DFT results

r²SCAN gives ordered Cd0.5Hg0.5S (#8) (+0.5% axial strain in the [100] direction) an average volume per atom of 26 A^3/atom.
MACE-MPA-0 (machine-learned potential) gives C40 TiSi2 (P6222) an elastic tensor component C44 of 109.3 GPa, a VRH Poisson's ratio of 0.221, a longitudinal sound speed in the polycrystalline material of 8.846 km/s, a polycrystalline transverse sound velocity of 5.293 km/s and an elastic-constant Debye temperature TD of 724.9 K. Experimentally, TiSi2 (Fddd) has a Poisson's ratio of 0.24, a longitudinal speed of sound of 8.629 km/s (single crystal, Hill average of Nakamura's measured single-crystal elastic constants), a transverse speed of sound of 5.34 km/s (at room temperature, from the elastic constants, on a single crystal) and a Debye temperature of 727 K (single crystal, from elastic constants, Hill average of Nakamura's measured single-crystal elastic constants).
GGA-PBEsol predicts that LaCuSTe (#14) (-1.5% (010) biaxial strain) has an average volume per atom of 22 A^3/atom. When unstrained LaCuSTe (P21/c) is measured, the volume is 23.46 Å³/atom (153 K, diffraction).
rev-vdW-DF2 predicts that ordered W0.25Mo0.75S2 (#25) (+2% (010) biaxial strain, out-of-plane dimension fixed) has a calculated Eg^dir of 1.259 eV.
HSE gives monoclinic hafnium dioxide a calculated bandgap of 5.6 eV. When it is measured, the band gap is 5.9 eV.
SevenNet-l3i5 (machine-learned potential) gives BaPbSn2O6 (#123) (-0.5% axial strain in the [100] direction) an average volume per atom of 14 A^3/atom.
SevenNet-0+D3(BJ) (machine-learned potential) gives calcium carbonate (#62) (+0.8% (001) biaxial strain) a strain energy of 0.373 meV/atom and an average of the two in-plane principal stresses (tension taken as positive) of 0.594 GPa.
DFT-LDA gives ScInAlN3 (C2/m) (-2.4% biaxial strain in the (100) plane) (remark: doubtful) a hole conductivity effective mass (directional harmonic mean) of 0.455 m_0 and a strain energy of 16.16 meV/atom.
DFT-LDA predicts that a two-dimensional crystal of HfZr2S6 (uniaxial ΔL/L0 = +1.5% along the in-plane direction orthogonal to a shortest lattice vector) has an ionization energy of 6.5 eV.
PET-OMat-S (machine-learned potential) predicts that CsRbTeI6 (#216) (+4.5% axial strain in the [001] direction) has an average volume per atom of 49 A^3/atom.
PET-OMAD-S (machine-learned potential) predicts that Hg4SnGeSe8 (C2) (+3.6% uniaxial strain along [010], other dimensions held) has a strain energy of 4.333 meV/atom and a longitudinal stress in uniaxial tension (+) or compression (−) of 1.327 GPa.
PBEsol+D3(BJ) gives a two-dimensional crystal of Bi3SbTe6 an ionization energy of 5.1 eV.
PBE0@PBE gives TaNbO5 (#6) a calculated Eg^dir of 4.915 eV.
GGA-PBE gives MgHg3S3Se (#6) a unit cell dimension a of 6.931 angstrom, a lattice parameter b of 4.247 angstrom, a c-axis lattice parameter of 7.308 angstrom, a crystal density of 6.185 g cm⁻³, a mean nearest-neighbour (NN) spacing of 2.557 angstrom and a β (conventional cell) of 90.00 deg.
GGA-PBEsol predicts that lead monoselenide (#216) has a calculated Eg^dir of 1.050 eV. When PbSe (rocksalt, Fm-3m) is measured, the smallest direct gap is 0.29 eV (300 K, direct).
WC gives a two-dimensional crystal of MgBi2Se4 a calculated Eg^dir of 1.464 eV.
GGA-PBEsol predicts that AuAg2 (#164) has a DOS(EF) of 0.264 states/eV per atom and a mean carrier speed at the Fermi energy of 13.04 10⁵ m/s.
rev-vdW-DF2 gives WO2 (R3m) an elastic tensor component C33 of 54.82 GPa and an elastic tensor component C44 of 12.33 GPa.
r²SCAN predicts that NiInSn2 (#187) has an E_form of 0.0 eV atom⁻¹.
rSCAN predicts that ordered Ba0.5Sr0.5Ga2 (#47) has a DOS within ~0.2 eV of EF of 0.430 states/eV per atom.
MACE-MPA-0+D3(BJ) (machine-learned potential) gives ordered MgSe0.75Te0.25 (#8) an average volume per atom of 28 A^3/atom.
GW (G₀W₀@PBE) gives 2H-stannic sulfide (#164) a calculated Eg^dir of 2.590 eV. Experiment gives it a smallest direct gap of 2.88 eV (optical measurement).
GGA-PBEsol gives K3CrF6 (#225) a crystal density of 2.858 g cm⁻³, a mean nearest-neighbour (NN) spacing of 2.195 angstrom, a unit cell dimension a of 8.699 angstrom and a mean distance between the chromium site and the 6 closest atoms of 1.905 angstrom. When it is measured, a = 8.54 Å (cubic, X-ray powder diffraction).
DFT-LDA gives Ga2Al3P3As2 (#8) (-1.5% (100) biaxial strain) an average volume per atom of 20 A^3/atom.